When the (001) facet of CrB-type SrSi (4.1 Å slab) is calculated with PBE, the E_vac − EF is 2.43 eV.
We ran PET-OMat-S (machine-learned potential) on inverse perovskite Sc3InC and found that its highest zone-center phonon frequency of the computed cell is 517.3 cm^-1.
We ran LDA on a neutral Cl vacancy in TlCl in Fm-3m (32-site supercell) and found that its theoretical widest band gap in the vicinity of the Fermi level is 1.665 eV and its theoretical gap between the highest occupied and lowest unoccupied levels is 0.000 eV. When undoped TlCl (Pm-3m) is measured, the band gap is 3.2 eV (single crystal, luminescence excitation spectra).
When TiB in Pnma is calculated with revPBE, the electronic DOS in a window of about ±0.2 eV centered on the Fermi energy is 0.490 states/eV per atom.
When the (100) surface of SnGeO4 in P-421m (9.2 Å film) is calculated with PBEsol, the EA is 6.35 eV.
When InGa2Al3N6 in Cm is calculated with PBEsol, the formation enthalpy is -0.96 eV atom⁻¹.
We ran PBEsol on a Bi-for-Sn substitution in SnSi3 in P-4m2 (on 1 of 8 sublattice sites) and found that its substitution energy E_sub is 1.04 eV.
When VCr5Si2 in P-4m2 is calculated with LDA (remark: doubtful: it includes the strain energy of another functional's geometry), the energy of mixing ΔE_mix (reference states: V3Si and Cr3Si, both in space group Pm-3n) is -27.69 meV per atom.
When a neutral P vacancy in ZB InP (32-atom simulation cell, P-rich chemical potentials) is calculated with WC (remark: doubtful: it includes the strain energy of another functional's geometry), the formation enthalpy is 2.73 eV.
When Ti2TaPd3Ge3 in Amm2 is calculated with LAK, the electronic DOS in a window of about ±0.4 eV centered on the Fermi energy is 0.512 states/eV per atom.
We ran HSE06@PBE on LaYH6O6 in P-6 and found that its theoretical Eg is 5.81 eV.
When the (10-11) facet of rhombohedral Sb in R-3m (14.4 Å slab) is calculated with LDA, the surface energy σ is 0.46 J/m^2.
When a slab cut parallel to the (111) plane of ScPt3 (thickness ≈ 9 Å, Zn substituted for the outermost Sc) is calculated with PBE, the nearest-neighbor distance averaged over all atoms is 2.774 Å, the out-of-plane distance between the outermost atoms is 6.891 Å and the first-neighbor distance from a substitutional site to the film's host atoms is 2.825 Å.
We ran WC on InAlPAs in P3m1 (+1% biaxial strain in the (0001) plane, indexed on the ordered cell) and found that its theoretical widest band gap in the vicinity of the Fermi level is 1.075 eV and its theoretical gap between the highest occupied and lowest unoccupied levels is 1.075 eV.
We ran PW91+SOC on the (0001) facet of Te in P3121 (6.0 Å slab) and found that its ionization potential is 5.63 eV. In experiments on Te (P3121), the ionisation energy is 4.9 eV (photoemission threshold).
When a B-for-N substitution (next to 4 Nb and 2 Ti) in TiNbCN in I-4m2 (12.5% B-doped) is calculated with PBEsol, the length of lattice vector a is 4.353 Å, the cell length c is 8.724 Å, the mean dopant–neighbour distance over the 6 closest atoms is 2.194 Å and the lattice volume change on a per-atom basis is 0.990 %.
We ran LDA on CsCl-type MgLu and found that its electronic DOS in a window of about ±0.4 eV centered on the Fermi energy is 0.958 states/eV per atom.
We ran PET-OMat-S (machine-learned potential) on Y2ScInN4 in C2/m and found that its isotropic shear modulus μ (Hill approximation) is 98.15 GPa, its Young's modulus E in the Hill approximation is 244.8 GPa, its Poisson's ratio νH in the Hill approximation is 0.247, its aggregate compressional wave velocity VP is 6.953 km s⁻¹, its transverse acoustic velocity vT in polycrystalline form is 4.031 km s⁻¹ and its elastic-constant Debye temperature TD is 559.0 K.
We ran PBE on the (11-20) facet of AlInO3 in R3c (7.8 Å slab) and found that its EA is 4.84 eV.
When the (100) facet of WCrSi4 in C2/m (15.3 Å slab) is calculated with PBE (remark: doubtful: it includes the strain energy of another functional's geometry), the surface energy σ is 2.36 J/m^2.
When an atomically thin sheet of alpha-GeS (number of layers: 2) is calculated with LDA+SOC, the EA is 3.75 eV. In experiments on GeS (Pnma), the electron affinity is 4.11 eV (photoemission ionisation energy minus band gap).
When YSc6N7 in R-3m is calculated with LDA (remark: doubtful: it includes the strain energy of another functional's geometry), the formation enthalpy is -2.25 eV atom⁻¹.
We ran PBEsol on the (11-20) facet of PtNi2CuAl6 in P3m1 (6.1 Å slab) and found that its surface energy σ is 1.64 J/m^2.
When the (100) facet of LuNi2B2C in I4/mmm (7.0 Å slab) is calculated with PBE, the surface energy σ is 2.22 J/m^2.